Simulation summary

At the HSE06 hybrid DFT level, PtNb2Ta2 (space group No. 8) (ε_[010] = +3.6%, uniaxial) shows a volume of 17.5 Å³ per atom.
According to DFT (PBEsol), AgCuCa10 (space group No. 139) has a volume of 34.1 Å³ per atom.
At the MACE-MPA-0 (machine-learned potential) level, VCa5O6 (space group No. 12) (ε_[010] = +2%, uniaxial) (remark: not the ground state) shows a volume of 13.7 Å³ per atom.
At the HSE06 hybrid DFT level, Cd4SSe3 (space group No. 160) ((0001)-plane biaxial strain: +1%) shows a volume of 28.4 Å³ per atom.
According to r2SCAN0, Mg2STe (space group No. 122) has a volume of 27.3 Å³ per atom.
According to MS-B86bl, V4AuSnC2 (space group P-6m2) has a volume of 12.8 Å³ per atom.
At the r2SCAN meta-GGA level, elemental gallium (space group No. 166) shows a volume of 21.7 Å³ per atom. In experiments on Ga (Cmcm), the volume is 18.68 Å³/atom (257 K, diffraction).
According to r2SCAN meta-GGA, Mg2CdZnO4 (space group P-4m2) has a volume of 12.8 Å³ per atom.
At the WC level, PbNiScLi (space group No. 216) shows a volume of 16.1 Å³ per atom.
At the HISS level, Ga3Cd3Sb3Se2S (space group No. 8) shows a volume of 27.8 Å³ per atom.
According to CHGNet 0.3.0 (machine-learned potential), Pd8TeS (space group No. 81) ((001)-plane biaxial strain: -0.8%) has a volume of 16.3 Å³ per atom.
According to OFR2, Zn2Sc (space group No. 191) ((0001)-plane biaxial strain: -3%) has a volume of 16.2 Å³ per atom.